WC-type MoN
functional: r²SCAN
volume: 10.1 Å³ per atom
experiment: MoN (P63mc): volume = 10.01 Å³/atom (diffraction)